Computed values

Task: estimate the HSE06 hybrid DFT result for a P atom occupying a S lattice site (site 3 of 4) in GeKS4Y (P21) (substituted fraction x = 1/16).
Answer: calculated widest gap near the Fermi level 1.389 eV, calculated gap between filled and empty levels 1.266 eV, net spin moment of the cell 1 μB and largest spin moment on one atom 0.374 μB
Experimentally, undoped GeKS4Y (P21) has a band gap of 3.15 eV.

Task: estimate the DFT-LDA result for SbSe2 (C2/m).
Answer: calculated widest gap near the Fermi level 0.536 eV and calculated gap between filled and empty levels 0.536 eV

Task: estimate the HSE06 hybrid DFT result for a neutral vacant Br site (site 1 of 3) in Br6Ge2Pb (R-3m) (36-atom supercell) (remark: doubtful: the cells may differ in a second way, such as a distortion that only some of them made, so their differences needn't come from the stated change).
Answer: calculated widest gap near the Fermi level 0.940 eV

Task: estimate the HSEsol result for B2O6PbZr (R-3).
Answer: calculated widest gap near the Fermi level 5.426 eV and calculated gap between filled and empty levels 5.426 eV

Task: estimate the DD-PBE0 result for a neutral vacant C site (next to 2 Si and 2 Ti) in C5Si4Ti (Imm2) (50-atom supercell).
Answer: calculated widest gap near the Fermi level 1.153 eV and calculated gap between filled and empty levels 1.153 eV

Task: estimate the HSE06 hybrid DFT result for As substituting for N (site 2 of 2) in LiCaGaN2 (P21/c) (1 in 16).
Answer: calculated widest gap near the Fermi level 3.003 eV and calculated gap between filled and empty levels 3.003 eV

Q: What does HSE06 hybrid DFT give for BaAl2O4 (P6322)?
A: The calculated widest gap near the Fermi level is 5.618 eV and the calculated gap between filled and empty levels is 5.618 eV.
Measurements on BaAl2O4 (P63) find an optical gap of 6.5 eV (roughly, at 10 K, by ultraviolet excitation spectroscopy, on a powder).

Task: estimate the PBE0 result for H substituting for O in Rb3WO3F3 (R3) (1 in 9).
Answer: calculated widest gap near the Fermi level 3.635 eV, calculated gap between filled and empty levels 3.313 eV and net spin moment of the cell 1 μB

Task: estimate the HSE06 hybrid DFT result for a C atom occupying a N lattice site in As2Ga4NSb (I-42m) (substituted fraction x = 1/4).
Answer: calculated widest gap near the Fermi level 1.008 eV and calculated gap between filled and empty levels 0.000 eV

Task: estimate the r2SCANh result for a neutral Al vacancy in AlNbO4 (P2/c) (48-atom cell).
Answer: calculated widest gap near the Fermi level 3.121 eV, calculated gap between filled and empty levels 0.143 eV, net spin moment of the cell 3 μB and largest spin moment on one atom 0.692 μB

Q: What does DD-r2SCANH give for a neutral Sc-on-Al antisite in Sc2GaAlN4 (Pm) (32-atom cell)?
A: The calculated widest gap near the Fermi level is 4.253 eV and the calculated gap between filled and empty levels is 4.253 eV.

Task: estimate the HSE06 hybrid DFT result for a Cl atom occupying an O lattice site in Bi2O2Sr5 (P4/mmm) (substituted fraction x = 1/8).
Answer: calculated widest gap near the Fermi level 1.299 eV and calculated gap between filled and empty levels 0.000 eV

Task: estimate the HSE06 hybrid DFT result for a B atom occupying a Ga lattice site (site 1 of 3) in AsGa3In4P6 (R3m) (substituted fraction x = 1/9).
Answer: calculated widest gap near the Fermi level 0.760 eV and calculated gap between filled and empty levels 0.760 eV

Q: What does r2SCAN meta-GGA give for a neutral Zr vacancy in HfZrO4 (I41/amd) (24-atom cell)?
A: The calculated widest gap near the Fermi level is 3.296 eV and the calculated gap between filled and empty levels is 0.000 eV.

Q: What does DFT (PBEsol) give for a neutral vacant O site (next to 1 Ga and 1 Ge) in Ga3Ge2O14Sr3Ta (P321) (46-atom supercell) (remark: doubtful: the cell isn't fully relaxed)?
A: The calculated widest gap near the Fermi level is 3.162 eV and the calculated gap between filled and empty levels is 3.162 eV.

Q: What does HSE06 hybrid DFT give for neutral S on the Te site (site 1 of 2) in S5SeTe2Zn8 (P3m1) (64-atom supercell)?
A: The calculated widest gap near the Fermi level is 1.118 eV and the calculated gap between filled and empty levels is 1.118 eV.